DFT results

HSE06 gives a two-dimensional structure of Sb2Te3 (No. 166) (2 monolayers) an EA of 4.24 eV.
revPBE gives the (111) surface of AuSn2 (Fm-3m) (11.6 Å film) (remark: doubtful: it includes the strain energy of another functional's geometry) a surface formation energy of 0.32 J m-2.
LDA predicts that the (11-20) face of Cd2STe (No. 160) (8.9 Å thin film) has a surface formation energy of 0.33 J m-2.
GGA-PBEsol predicts that In2GaAl2As5 (No. 8) has a conduction-band effective mass of 0.04 m_0.
PW91 predicts that BaLaBiCl8 (No. 5) has a theoretical VBM–CBM gap of 3.20 eV.
r²SCAN predicts that the (10-10) face of Hf2CN (No. 164) (11.0 Å thin film) (remark: doubtful: it includes the strain energy of another functional's geometry) has a surface formation energy of 2.68 J m-2.
SevenNet-0+D3(BJ) (machine-learned potential) gives an In atom occupying a Ge lattice site (InGe) in GeSi2N4 (No. 9) (substitution level 1/4) an energy of substitution of 2.57 eV.
HSE06@PBE gives MgZn4O5 (Cm) a theoretical widest band gap in the vicinity of the Fermi level of 2.903 eV and a theoretical ε(lowest unoccupied) − ε(highest occupied) of 2.903 eV. Measurements on Mg0.2Zn0.8O (wurtzite, P63mc) find a band gap of 3.58 eV (film, 300 K, UV-Vis transmittance and reflectance).
vdW-DF2 predicts that a sheet of GeSb2Te4 (R3m) (2 layers) (remark: doubtful) has an EA of 5.25 eV.
MACE-MPA-0 (machine-learned potential) predicts that a Se atom occupying a N lattice site (SeN) (next to 3 Si) in Ge3Si3N8 (No. 146) (substitution level 1/16) has an energy of substitution of 2.82 eV.
GGA-PBEsol gives a neutral missing Ta atom (VTa) in TaNbO5 (No. 26) (28 atoms/cell) (remark: doubtful) a maximum site-projected spin moment of 1.119 μ_B.
GGA-PBE gives the (010) face of PdSe2 (No. 205) (6.3 Å thin film) a mean density of states in a window of roughly ±0.2 eV centred on E_F of 0.249 states/eV per atom.
GGA-PBE gives the (110) face of Li2IrGa (No. 216) (10.5 Å thin film) a mean density of states in a window of roughly ±0.2 eV centred on E_F of 0.329 states/eV per atom.
r²SCAN predicts that CdHg2Zn2Te5 (No. 44) has a theoretical VBM–CBM gap of 0.49 eV.
GGA-PBEsol predicts that a neutral missing As atom (VAs) (site 2 of 2) in In4PAs2Sb (No. 160) (32-site supercell, all Δμ = 0 relative to the elemental phases) (remark: doubtful: it includes the strain energy of another functional's geometry) has a defect formation energy of 2.47 eV.
GGA-PBEsol predicts that the (110) surface of SiSn (F-43m) (10.7 Å film, hydrogen-capped) has an EA of 3.63 eV.
r²SCAN predicts that a two-dimensional structure of Ga4TeSeS2 (remark: doubtful) has an E_vac − E_VBM of 5.58 eV.
r2SCAN+D3(BJ) gives the (11-20) face of LiCuS (No. 194) (5.8 Å thin film) an E_vac − E_VBM of 5.37 eV.
SevenNet-l3i5 (machine-learned potential) gives Sr2ZrO4 (No. 55) an E_form of -3.07 eV per atom.
PBEsol+D3(BJ) predicts that the (11-20) face of RbAsF6 (No. 148) (7.6 Å thin film) has an EA of 3.72 eV.
SevenNet-0+D3(BJ) (machine-learned potential) predicts that the (010) face of Ti2SO (No. 44) (12.2 Å thin film) (remark: doubtful: the cells may differ in a second way, such as a distortion that only some of them made, so their differences needn't come from the stated change) has a surface formation energy of 1.22 J m-2.
r²SCAN predicts that Ge7Si5 (No. 146) has an E_form of 0.03 eV per atom.
GGA-PBEsol gives a neutral missing In atom (VIn) (next to 2 N and 2 P) in In3NPAs (No. 44) (30-site supercell, all Δμ = 0 relative to the elemental phases) a defect formation energy of 3.42 eV.
GGA-PBE predicts that the (11-20) face of Al2CS (No. 156) (3.5 Å thin film) has an E_vac − E_VBM of 5.26 eV.